First-principles data

When triclinic VCsAsPS7 (P1) is calculated with PET-OMat-S (machine-learned potential), the arithmetic mean of the Voigt and Reuss shear moduli is 6.57 GPa, the isotropic Young's modulus in the Voigt–Reuss–Hill (VRH) scheme is 16.35 GPa, the maximum zone-centre phonon frequency ω_max of the modelled cell is 558.6 cm⁻¹, the excess enthalpy over a mechanical mixture of C2 CsVP2S7 and C2 CsVAs2S7 is -2.097 meV atom⁻¹, the Hill-averaged Poisson ratio is 0.245 and the isotropic aggregate VP is 2.669 km s⁻¹.
We ran PBEsol on tetragonal ZnMn (P4/mmm) and found that its V/N is 12.7 Å³/atom. In the lab, ZnMn (Pm-3m) shows a volume of 14.47 Å³/atom (diffraction).
When a neutral silver antisite on the molybdenum site (site 3 of 3) in tetragonal AgMo7 (P4/mmm) (32-atom simulation cell, Ag-rich chemical potentials) is calculated with r2SCAN+SOC (remark: doubtful: it includes the strain energy of another functional's geometry), the defect formation energy is 1.93 eV.
We ran r2SCANh on orthorhombic Ta2O5 (tantala) (Cmmm) and found that its calculated largest Eg near the Fermi energy is 3.440 eV and its calculated E_LUMO − E_HOMO is 3.440 eV. Measurements on Ta2O5 (phase not stated) find a band gap of 4.0 eV.
When a neutral aluminum antisite on the gallium site (site 3 of 3) in orthorhombic Al3Ga3InSb7 (Imm2) (28-atom supercell, referenced to the pure elements) is calculated with PET-OMAD-S (machine-learned potential), the defect formation energy is 0.00 eV.
We ran r2SCAN on orthorhombic Co6Mn5Ge (Immm) and found that its ΔEf is -0.20 eV atom⁻¹.
We ran r2SCAN on Yb2O2S (P-3m1) and found that its V/N is 15.3 Å³/atom.
We ran HISS+SOC on a (001) slab of monoclinic AgCsTeS3 (P21/c) (thickness t = 12.2 Å) and found that its valence band maximum below the vacuum level is 4.99 eV.
When hexagonal AgAu3Pd3 (P63/m) is calculated with r2SCAN, the ΔEf is -0.09 eV atom⁻¹.
We ran HISS on the neutral cobalt vacancy in tetragonal InCo2Sc (P4/mmm) (supercell size: 32 atoms) and found that its average DOS within approximately ±0.4 eV of the Fermi level is 0.257 states/eV per atom.
When a carbon-on-nitrogen substitution (site 2 of 4) in hexagonal V2Nb4TaN7 (P-6m2) (3.57% C doping) is calculated with r2SCAN, the lattice parameter a is 2.903 Å, the c lattice constant is 19.65 Å, the mean dopant–neighbour distance over the 6 closest atoms is 2.211 Å and the volumetric strain based on volume per atom is 0.175 %.
We ran r2SCAN on Li substituting for Ga in Mo2Ga2C (P63/mmc) (1 in 16) and found that its average DOS within approximately ±0.4 eV of the Fermi level is 0.446 states/eV per atom.
When a (100) slab of tetragonal Hf3Si2 (P4/mbm) (thickness t = 14.0 Å) is calculated with r2SCAN, the calculated E_gap is 0.00 eV.
We ran HISS on a (001) slab of monoclinic InKGe2O6 (C2/c) (thickness t = 10.9 Å) (remark: doubtful: it includes the strain energy of another functional's geometry) and found that its E_surf is 1.16 J/m^2.
We ran r2SCAN-L on the neutral gallium vacancy (site 4 of 6) in trigonal Al2Ga6N7P (P3m1) (48-atom supercell, referenced to the pure elements) (remark: doubtful: it includes the strain energy of another functional's geometry) and found that its defect formation energy is 4.62 eV.
We ran r2SCAN+D3(BJ) on the (001) surface of Sr7Ca3 (P-1) (10.2 Å film) and found that its vacuum work function is 2.72 eV.
When a gallium-on-zinc substitution in cubic InZnAuSc (F-43m) (1 out of 8) is calculated with HISS, the average DOS within approximately ±0.4 eV of the Fermi level is 0.281 states/eV per atom.
We ran HSE12 on a (100) slab of orthorhombic Hg2MgS3 (Cmc21) (thickness t = 18.4 Å) and found that its valence band maximum below the vacuum level is 6.75 eV.
We ran HSE06 on a (010) slab of orthorhombic InBi (indium bismuthide) (Pmmn) (thickness t = 16.9 Å) and found that its average DOS within approximately ±0.2 eV of the Fermi level is 0.398 states/eV per atom.
When Al substituting for Co in Co2ZrSi2 (I4/mmm) (1 in 10) is calculated with r2SCAN, the substitutional energy is 1.06 eV.
When a titanium-on-zirconium substitution in orthorhombic PdZrSi (Pnma) (1 out of 8) is calculated with PBE0 (remark: doubtful: the cell isn't fully relaxed), the calculated E_LUMO − E_HOMO is 0.000 eV.
We ran LDA on monoclinic Ir2RhTe6 (C2/m) and found that its V/N is 23.6 Å³/atom.
When the (11-20) surface of HgZn2Se2Te (P3m1) (4.2 Å film) is calculated with MS0, the valence band maximum below the vacuum level is 5.64 eV.
When Pt substituting for Au (site 2 of 2) in Au (C2/m) (1 in 27) is calculated with r2SCAN, the lattice parameter a is 5.016 Å, the lattice parameter b is 2.891 Å, the c lattice constant is 7.413 Å, the mean dopant–neighbour distance over the 12 closest atoms is 2.897 Å and the volumetric strain based on volume per atom is -0.596 %.
We ran r2SCAN+rVV10+SOC on P substituting for N (next to 6 Ta) in Ta2MoN3 (P-6m2) (1 in 12) and found that its substitutional energy is 3.27 eV.
When a lanthanum-on-calcium substitution in trigonal In2CaGe2 (P-3m1) (1 out of 6) is calculated with r2SCAN, the average DOS within approximately ±0.4 eV of the Fermi level is 0.194 states/eV per atom.
We ran PET-OMat-S (machine-learned potential) on monoclinic KAuCl4 (potassium tetrachloroaurate(III)) (P21/c) and found that its ΔEf is -1.13 eV atom⁻¹. In experiments on KAuCl4 (P21/c), the formation enthalpy is -609 kJ/mol (isoperibol solution calorimetry).
When a tin-on-antimony substitution in tetragonal Bi2Sr4Sb (I-42d) (1 out of 4) is calculated with r2SCAN, the substitutional energy is 1.45 eV.
We ran optB88-vdW on a (010) slab of orthorhombic Hf2N (dihafnium nitride) (Pnnm) (thickness t = 5.4 Å) and found that its vacuum work function is 3.68 eV.
We ran PBEsol on the (010) surface of CsAu2P (Cmcm) (14.4 Å film) and found that its valence band maximum below the vacuum level is 3.42 eV.
We ran PBEsol on a neutral Hf vacancy in a sheet of Hf2TaSe6 (27-atom cell, from the pure elements) and found that its defect formation energy is 5.42 eV.
When wolframite-type scandium tantalate (P2/c) is calculated with GW (G₀W₀@HSE06), the calculated largest Eg near the Fermi energy is 6.534 eV and the calculated E_LUMO − E_HOMO is 6.534 eV.